DFT results

Task: estimate the r²SCAN result for delafossite AlCuO₂ [R3̄m, #166].
Answer: mean electron mass 0.73 electron masses

Task: estimate the r²SCAN result for HfBe2 [P63/mmc].
Answer: volume 13 Å³ per atom

Q: What does HSE06 give for CdSn2Se3 [P-3m1]?
A: The calculated least direct gap is 0.36 eV.

Task: estimate the r2SCAN+D4 result for 2H-WS2 [P63/mmc].
Answer: calculated band gap 1.2 eV
As measured, it has a band gap of 1.35 eV (2H).

Task: estimate the PBEsol result for LiPtGa2 [Fm-3m] (compare: mixture).
Answer: volume in PBEsol 14.08 Å³ per atom and formation energy in PBEsol -0.639 eV per atom
Measurements on LiPtGa2 (Fm-3m) find a volume of 13.87 Å³/atom (diffraction).

Q: What does DD-r2SCANH with spin-orbit coupling give for double perovskite Ba₂InO₆Sb?
A: The excess of the least direct gap over the band gap by DD-r2SCANH is 0.00 eV.

Q: What does r²SCAN give for AuScS2 [R-3m]?
A: The net moment is 0.0 μB per atom.

Q: What does r²SCAN give for B₂O₆Tl₂Zr [R3̄m, #166]?
A: The holes' distance to the next band at their edge is 0.37 eV, the electrons' least distance to the next band, among the states near their edge is 0.53 eV and the holes' least distance to the next band, among the states near their edge is 0.35 eV.

Q: What does r²SCAN give for CrPSe₃ [C2/m, #12]?
A: The largest atomic moment is 3.53 μB, the magnetisation is 0.00 T and the lead of parallel spins over the best other order is -24 meV per magnetic atom.

Q: What does DD-r2SCANH give for ScAlCO [P3m1]?
A: The excess of the least direct gap over the band gap by DD-r2SCANH is 1.49 eV.

Q: What does r²SCAN give for Mo₆NaS₆Se₂ [R3̄, #148]?
A: The root-mean-square Fermi velocity is 1.74 10⁵ m/s and the ratio of the highest to the lowest plasma frequency is 1.02.

Task: estimate the r2SCAN+rVV10 result for V2Mo2O11 [C2/m] (remark: without LO-TO splitting).
Answer: top optical phonon 1017 cm⁻¹